{"formula": "Ti2Ni", "case": "(101) film, about 14 Å thick ({310} on the underlying cubic axes)", "xc": "vdW-DF3-opt2", "calculated VBM–CBM gap [eV]": 0.00}
{"formula": "La2RuPt3As4", "sg": "P-4m2", "case": "Vac_Pt⁰ center (5-fold site), supercell size: 30 atoms", "xc": "DFT (PBEsol)", "mean density of states in a window of roughly ±0.4 eV centred on EF [states/eV per atom]": 0.553}
{"formula": "ZrFe10Si2", "sg": "C2/m", "xc": "SOGGA", "mean density of states in a window of roughly ±0.4 eV centred on EF [states/eV per atom]": 0.980, "spin polarisation in the vicinity of the Fermi level [%]": -15.21, "maximum spin magnetic moment on a single atom [μ_B]": 2.128}
{"formula": "(10-10) CoPdSb2 surface", "sg": "P-3m1", "case": "slab thickness = 6.8 Å", "xc": "DFT (PBEsol)", "mean density of states in a window of roughly ±0.2 eV centred on EF [states/eV per atom]": 0.800}
{"formula": "chalcopyrite magnesium germanium diphosphide", "case": "Nb_Ge center, on 1 of 8 sublattice sites", "xc": "DFT (PBEsol)", "ΔE_sub [eV]": 0.54}
{"formula": "magnesium carbodiimide (MgCN2)", "sg": "R-3m", "case": "Co_Mg center, on 1 of 16 sublattice sites", "xc": "DFT (r2SCAN)", "remark": "doubtful: two programs disagree under PBEsol", "ΔE_sub [eV]": 3.48}
{"formula": "TiSi2", "sg": "P3212", "case": "Nb substituting for Ti, 1 in 9", "xc": "PET-MAD-S 1.6 (machine-learned potential)", "ΔE_sub [eV]": -0.15}
{"formula": "Pd2AuSn4", "sg": "C2/m", "xc": "vdW-DF-cx", "remark": "doubtful: it includes the strain energy of another functional's geometry", "ΔEf [eV/atom]": -0.27}
{"formula": "(100) IrRh2Co4 surface", "sg": "C2/m", "case": "slab thickness = 12.7 Å", "xc": "DFT (PBEsol)", "magnetization M [μ_B/atom]": 1.16}
{"formula": "ordered Bi4Se2.5S0.5", "sg": "C2/m", "xc": "rev-vdW-DF2", "ΔEf [eV/atom]": -0.29}
{"formula": "La4YIn5", "sg": "P4/mmm", "xc": "vdW-DF3-opt1", "remark": "doubtful: it includes the strain energy of another functional's geometry", "ΔEf [eV/atom]": -0.54}
{"formula": "Sr3MgO", "sg": "Pm-3m", "case": "Vac_O⁰ center, 40-atom supercell, referenced to the pure elements", "xc": "SevenNet-0 (machine-learned potential)", "defect formation energy [eV]": 5.65}
{"formula": "NpOI", "sg": "P4/nmm", "case": "sheet, 1 layer", "xc": "rVV10", "magnetization M [μ_B/atom]": 1.33}
{"formula": "(11-20) Co3PtPd surface", "sg": "R3m", "case": "slab thickness = 9.2 Å", "xc": "optPBE-vdW", "magnetization M [μ_B/atom]": 1.20}
{"formula": "(110) Hf3GaN surface", "sg": "Cmcm", "case": "slab thickness = 12.7 Å", "xc": "DFT (r2SCAN)", "E_surf [J m-2]": 2.35}
{"formula": "silver thioaluminate (AgAlS2)", "sg": "Pna2_1", "case": "(010) facet, slab thickness = 11.8 Å", "xc": "HISS", "calculated VBM–CBM gap [eV]": 3.78, "observed": "bulk AgAlS2 (I-42d): band gap 3.13 eV (single crystal, room-temperature gap)"}
{"formula": "θ-aluminum(III) oxide", "case": "Re_Al center (4-fold site), with 4.17% rhenium", "xc": "DFT (r2SCAN)", "remark": "doubtful", "calculated largest energy gap near the Fermi level [eV]": 2.279, "observed": "undoped Al2O3 (θ, C2/m): band gap 7.4 eV"}
{"formula": "CsHg2GaTe4", "sg": "I222", "xc": "PET-OMat-S (machine-learned potential)", "volume [Å³/atom]": 42.3}
{"formula": "(100) Ca2CuFeO3S surface", "sg": "P4/nmm", "case": "slab thickness = 7.5 Å", "xc": "HISS", "magnetization M [μ_B/atom]": 0.62}
{"formula": "germanium(IV) oxide (GeO2)", "sg": "I4/m", "case": "substitutional vanadium impurity at the germanium site, with 12.5% vanadium", "xc": "DFT (r2SCAN)", "cell length a [Å]": 9.768, "c-axis lattice parameter [Å]": 2.881, "average distance from the dopant site to its 6 nearest neighbors [Å]": 1.926, "volumetric strain based on volume per atom [%]": 0.899}
{"formula": "(001) Zr6Ru5Pd surface", "sg": "Immm", "case": "slab thickness = 6.9 Å", "xc": "WC", "remark": "doubtful: it includes the strain energy of another functional's geometry", "E_surf [J m-2]": 2.36}
{"formula": "Ba4Ag2Ga", "sg": "R-3m", "case": "neutral Ag vacancy, 28-atom cell", "xc": "r²SCAN+SOC", "mean density of states in a window of roughly ±0.4 eV centred on EF [states/eV per atom]": 0.783}
{"formula": "Cu4In3GaO8", "sg": "P2/m", "case": "neutral In interstitial, 32-atom cell, from the pure elements", "xc": "DFT (PBEsol)", "defect formation energy [eV]": 2.51}
{"formula": "NbPd3Zn2", "sg": "P4/mmm", "xc": "DFT (PBEsol)", "mean density of states in a window of roughly ±0.4 eV centred on EF [states/eV per atom]": 0.410}
{"formula": "Li3RuO4", "sg": "P2/c", "case": "Vac_Li⁰ center (site 1 of 3), supercell size: 32 atoms", "xc": "DFT (r2SCAN)", "total spin moment per cell [μ_B]": 1, "maximum spin magnetic moment on a single atom [μ_B]": 1.630}
{"formula": "Ni10Ag2ZnSb3", "sg": "P4mm", "case": "middle dopant–dopant configuration", "xc": "hybrid DFT (HSE06)", "mean density of states in a window of roughly ±0.4 eV centred on EF [states/eV per atom]": 0.402}
{"formula": "Hf2SnS4Se2", "sg": "Cm", "xc": "HSE06+D3", "calculated minimum direct band gap [eV]": 2.105}
{"formula": "NbPd6Sb", "sg": "P4/mmm", "xc": "DFT (PBEsol)", "volume [Å³/atom]": 15.4}
{"formula": "TiTaMoRh", "sg": "F-43m", "case": "(110) surface, 8.8 Å film", "xc": "DFT (PBEsol)", "work function Φ [eV]": 4.66}
{"formula": "TaW3S5Se3", "sg": "Pm", "case": "substitutional vanadium impurity at the tungsten site (next to 2 S and 4 Se), on 1 of 6 sublattice sites", "xc": "r²SCAN+SOC", "mean density of states in a window of roughly ±0.4 eV centred on EF [states/eV per atom]": 0.259}
{"formula": "MgTaRu2", "sg": "Fm-3m", "case": "Mg_Ru⁰ center, 32-atom supercell, referenced to the pure elements", "xc": "SevenNet-0 (machine-learned potential)", "defect formation energy [eV]": 1.43}
{"formula": "BaPdCuSb2", "sg": "P4/nmm", "case": "neutral C interstitial, 30-atom cell", "xc": "DFT (PBEsol)", "mean density of states in a window of roughly ±0.4 eV centred on EF [states/eV per atom]": 0.391}